Within HSE06@PBE, ordered LiTa₀.₅Nb₀.₅O₃ in R-3 (+1.6% biaxial strain in the (0001) plane, other dimensions held) is found to have a calculated band gap of 4.72 eV.
Within r²SCAN, Sr₄In₂PN in Amm2 (-2% uniaxial strain along [100]) is found to have a calculated band gap of 0.00 eV.
Within HSE06@PBE, RbLaTa2O7 in P4/mmm (+3% biaxial strain in the (110) plane, other dimensions held) is found to have a calculated band gap of 4.02 eV. Measurements on unstrained RbLaTa2O7 (P4/mmm) find a band gap of 3.88 eV (powder, diffuse reflectance).
Na₂KS₃ in Amm2 (+0.75% uniaxial strain along [100]) was studied in HSE06@PBE, where its calculated band gap equals 2.18 eV.
Within PBEsol, Sc₂AlIn₃N₆ in P1 (at 7.5 GPa) is found to have a calculated band gap of 1.97 eV.
ordered Rb₀.₅K₀.₅MgF₃ in P4/mmm (-1.6% biaxial strain in the (001) plane) was studied in HSE06@PBE, where its calculated band gap equals 9.73 eV.
Within PBE, Pt₂CoVSi₄ in Pm is found to have a calculated band gap of 0.00 eV.
scheelite strontium tungstate was studied in GW (G₀W₀@PBE), where its calculated band gap equals 6.49 eV.